First-principles data

tantalum(V) oxide (Ta₂O₅) (C2/m, No. 12)
functional: PBE0
calculated energy gap: 5.36 eV
experiment: Ta2O5 (phase not stated): band gap = 3.9 eV

Hf₃S₅Se, atomically thin sheet
functional: rev-vdW-DF2
calculated energy gap: 1.17 eV

h-boron nitride, uniaxial ε_[1-100] = -3%, ε_⊥ = 0
functional: DFT (PBEsol)
remark: doubtful: the cell may not be fully relaxed
calculated energy gap: 3.56 eV
experiment: unstrained BN (hexagonal, P63/mmc): band gap = 5.96 eV (indirect)

HfGeSi₂O₈ (I-4m2, No. 119)
functional: HSE03
calculated energy gap: 2.67 eV

alpha-ferrous sulphate, ε_[100] = +2.4%, uniaxial
functional: LDA+U
calculated energy gap: 3.70 eV

AuTe₂Cl (Cmcm, No. 63), external pressure of 0.5 GPa
functional: DFT (PBEsol)
calculated energy gap: 0.00 eV

In2GaAlSb4 (P-4m2)
functional: LDA (VWN)
calculated energy gap: 0.00 eV

gallium(II) selenide (GaSe) (P6₃/mmc, No. 194), biaxially strained by +2% in the (11-20) plane
functional: DFT (LDA)
calculated energy gap: 0.00 eV
experiment: unstrained GaSe (P-6m2): band gap = 1.94 eV (band-edge photoluminescence peak)

LaLuSc₂O₆ (P-3m1, No. 164), biaxially strained by +1% in the (0001) plane
functional: DFT (r2SCAN)
calculated energy gap: 3.51 eV

Sb₂STe₂, atomically thin sheet
functional: DFT (PBEsol)
calculated energy gap: 0.83 eV

ordered In₀.₂Ga₀.₂Al₀.₆P (Imm2, No. 44), biaxially strained by +2.4% in the (010) plane
functional: DFT (PBE)
calculated energy gap: 1.23 eV

rutile cobalt difluoride, same cell size and shape as MnF₂
functional: r2SCANh
calculated energy gap: 3.88 eV

zirconium(IV) sulfide (ZrS₂) (P-3m1, No. 164), biaxially strained by -1.5% in the (0001) plane
functional: B3LYP
calculated energy gap: 1.69 eV
experiment: unstrained ZrS2 (P-3m1): band gap = 1.82 eV

ordered CsCl₀.₇₅Br₀.₂₅ (Pmmm, No. 47)
functional: DFT (r2SCAN)
calculated energy gap: 5.31 eV

BaPbTi₂O₆ (Amm2, No. 38)
functional: DFT (PBE)
calculated energy gap: 2.28 eV

ordered Sn₀.₅Ge₀.₅Bi₂Te₄, atomically thin sheet, +1% in-plane uniaxial strain perpendicular to the shortest lattice vector
functional: HSEsol
remark: doubtful: the k-points may have missed a band edge, or a crossing of bands
calculated energy gap: 0.40 eV

GaB₃P₄ (Amm2, No. 38), Ima2-ordered
functional: DFT (PBE)
calculated energy gap: 0.22 eV

Al4SbN3 (Cm)
functional: optB88-vdW
calculated energy gap: 0.00 eV

InLuO₃ (R32, No. 155), same cell size and shape as GaLuO₃
functional: DFT (PBE)
calculated energy gap: 2.76 eV

karrooite (MgTi2O5) (Cmcm), +2% biaxial strain in the (100) plane, other dimensions held
functional: optB88-vdW
calculated energy gap: 2.80 eV
experiment: unstrained MgTi2O5 (pseudobrookite, Cmcm): band gap = 3.4 eV

Ir₂NiCuAl₄ (Cmmm, No. 65), uniaxial ε_[010] = +2.4%, ε_⊥ = 0
functional: DFT (PBEsol)
calculated energy gap: 0.00 eV

hafnium germanate (HfGeO₄) (I4₁/a, No. 88)
functional: DFT (PBEsol)
calculated energy gap: 4.03 eV

Co₄Ni₃Cu (Pmmm, No. 47), external pressure of 6 GPa
functional: DFT (LDA)
calculated energy gap: 0.00 eV

3R-MoS2 (R3m), at 1 GPa
functional: GW (G0W0@PBEsol)
calculated energy gap: 1.04 eV